ordered Mg<sub>0.5</sub>Zn<sub>0.5</sub>O [#164] (-1.2% uniaxial strain along [11-20]) was studied in r²SCAN, where its lowest optical-branch frequency at the BZ center (negative for an imaginary mode) equals 82.36 1/cm.
Within PBE, defect chalcopyrite zinc indium selenide (+2% biaxial strain in the (001) plane, other dimensions held) is found to have an average nearest-neighbor distance of 2.560 Å, a shortest bond length from In to its first coordination sphere of 2.648 Å and a maximum first-shell In–neighbour separation r<sub>max</sub> of 2.656 Å.
GeCO4 [F-43m] was studied in PBE+U, where its shear modulus (VRH average) equals 15.81 GPa, its isotropic Young's modulus in the Voigt–Reuss–Hill (VRH) scheme equals 45.81 GPa, its elastic constant C<sub>11</sub> equals 168.6 GPa, its elastic constant C<sub>12</sub> equals 140.1 GPa, its elastic constant C<sub>44</sub> equals 16.94 GPa and its ν<sub>H</sub> equals 0.449.
Pb<sub>2</sub>TiHfO<sub>6</sub> [#123] (at 8 GPa) was studied in r²SCAN, where its volume per atom equals 13 Å3/atom.
Within PBEsol, LiMnPO4 [Pnma] (-1.5% uniaxial strain along [001]) (remark: not the ground state) is found to have a volume per atom of 11 Å3/atom. In the lab, unstrained LiMnPO4 (Pnma) shows a volume of 10.81 Å³/atom (diffraction).
TaNbN2 [P-62m] (+4.5% shear strain between [1-100] and [0001]) was studied in PBE, where its mean density of states in a window of roughly ±0.4 eV centred on E<sub>F</sub> equals 0.092 states/eV per atom, its energy relative to the unstrained structure equals 15.56 meV per atom and its shear stress equals 10.07 GPa.
HfZr<sub>3</sub>Cr<sub>2</sub>N<sub>6</sub> [#164] was studied in PBE, where its mean density of states in a window of roughly ±0.4 eV centred on E<sub>F</sub> equals 0.356 states/eV per atom, its spin polarization around the Fermi energy equals 23.83 % and its maximum spin magnetic moment on a single atom equals 2.425 μ_B.
TiTaMo<sub>4</sub> [#10] (-0.75% biaxial strain in the (001) plane) was studied in LDA, where its mean density of states in a window of roughly ±0.2 eV centred on E<sub>F</sub> equals 0.724 states/eV per atom, its energy relative to the unstrained structure equals 1.886 meV per atom and its mean biaxial stress (tension positive) equals -2.701 GPa.